First-principles data

- YGeS (P4/nmm): r²SCAN+D3(BJ) formation energy -1.62 eV per atom
- tetragonal intermetallic TaRh5Ga4 (P4/mmm): DFT (PBEsol) elastic constant C33 316.1 GPa, elastic constant C44 102.7 GPa, Poisson's ratio (Hill average) 0.324, longitudinal speed of sound in a polycrystal 5.411 km/s, transverse speed of sound in a polycrystal 2.762 km/s, elastic Debye temperature 384.3 K
- monoclinic barium lanthanum silver sulfide BaLaAgS3 (P21/m), neutral sulfur antisite on the silver site (S_{Ag}), simulation box of 24 atoms: r²SCAN+D3(BJ) theoretical widest gap near the Fermi level 1.241 eV, theoretical gap between filled and empty levels 0.160 eV
- CrVP2O8F2 (P-1): r²SCAN+rVV10 largest spin moment on one atom 2.481 μB
- Hf4CuGa (P4/mcc): HSE12s density of states within about 0.4 eV of the Fermi level 0.884 states/eV per atom
- rhombohedral indium gallium zinc oxide InGaZnO4 (R3m), neutral interstitial silver (Ag_{i}), simulation box of 28 atoms: DFT (r2SCAN) largest shift of a host atom 0.167 Å
- rhombohedral cesium lanthanum telluride CsLaTe2 (R-3m): DFT (r2SCAN) lattice constant a 4.769 Å, lattice constant c 26.76 Å
- ScCuO2, (11-20) film, about 10 Å thick, with In for the outermost Sc: DFT (LDA) electron affinity 3.92 eV
- Ti5Pd (Cmmm): r²SCAN+SOC density of states within about 0.4 eV of the Fermi level 1.332 states/eV per atom
- WC-type ZrTe: r²SCAN+D3(BJ)-ATM+SOC density of states within about 0.4 eV of the Fermi level 0.224 states/eV per atom
- tetragonal intermetallic Y2RuNi (P4/mmm), (110) slab, d_slab = 4.7 Å: DFT (LDA) work function 2.94 eV
- Sr2Rh2GeSi (P4mm), Eu substituting for Sr (next to 4 Rh and 4 Si), 1 in 8: hybrid DFT (HSE06) substitution energy -0.10 eV
- intermetallic Y2PtGa2, (010) surface slab, approximately 8 Å thick, indexed in the unit cell of the ordered structure: DFT (PBEsol) density of states within about 0.2 eV of the Fermi level 0.661 states/eV per atom
- orthorhombic intermetallic MgYRh (Pnma), zinc-on-magnesium substitution (Zn_{Mg}), 1/8 substitution: DFT (r2SCAN) lattice constant a 7.032 Å, lattice constant b 4.087 Å, lattice constant c 8.474 Å, mean distance from the doped site to its 12 nearest neighbours 3.016 Å, change in volume per atom -1.279 %
- rhombohedral Ti2PS2 (R-3m), two-dimensional crystal, number of layers: 1: vdW-DF3-opt2 work function 5.79 eV
- RbFeSe2 (C2/c): SCAN+rVV10 largest spin moment on one atom 3.453 μB [observed: ordered moment 2.66 μB (powder, for Fe, neutron diffraction)]